Calculations on a (111)-oriented cubic Pd$_{2}$P surface (Fm-3m) (16.3 Å thick) with r²SCAN yield a mean density of states in a window of roughly ±0.2 eV centred on E$_{F}$ of 0.576 states/eV per atom.
With r2SCAN+rVV10, we obtain for a Sb-for-Te substitution (SbTe) in a sheet of WSTe (substituted fraction x = 1/12) an energy of substitution of 1.41 eV.
With PBEsol, we obtain for Te substituting for I (3-fold site) in Rb2NbBr2I4 (C2/m) (1 in 16) a mean density of states in a window of roughly ±0.4 eV centred on E$_{F}$ of 0.640 states/eV per atom.
With BEEF-vdW, we obtain for the (101) surface of Zr4AgZn (P4/mmm) (9.4 Å film) a mean density of states in a window of roughly ±0.2 eV centred on E$_{F}$ of 1.147 states/eV per atom.
Calculations on a Mn-for-Ti substitution (MnTi) in tetragonal TiSn$_{2}$O$_{4}$ (P4$_{2}$/mbc) (substituted fraction x = 1/4) with HSE06 yield a calculated widest band gap in the vicinity of the Fermi level of 0.998 eV, a calculated HOMO-LUMO gap of 0.998 eV, a net spin magnetisation per cell of 3 Bohr magnetons and a maximum local spin moment of 2.941 Bohr magnetons. As measured, undoped TiSn2O4 (P42/mbc) has a band gap of 1.5 eV (powder, surface photovoltage spectroscopy).
With r²SCAN, we obtain for Ge substituting for Ga (site 3 of 4) in CdGa5Al5O16 (Cm) (1 in 5) an a of 10.17 Å, a cell parameter along the b axis of 5.856 Å, a c of 9.938 Å, an average distance from the impurity site to the 6 nearest atoms of 2.118 Å and a per-atom volume change ΔV/V$_{0}$ of 1.737 %.
Calculations on LaCuS2 (Pnma) with SevenNet-l3i5 (machine-learned potential) yield a formation energy per atom of -1.42 eV/atom.
With optPBE-vdW, we obtain for Hg substituting for Cd (next to 4 Te) in PbCd2STe2 (P3m1) (1 in 8) a calculated widest band gap in the vicinity of the Fermi level of 0.485 eV and a calculated HOMO-LUMO gap of 0.485 eV.